Computed values

According to HSE, stannite Cu₂HgGeS₄ (under uniaxial strain of -2.25% in the [110] direction) has a volume of 20 Å³/atom. In the lab, unstrained Cu2HgGeS4 (I-42m) shows a volume of 19.84 Å³/atom (diffraction).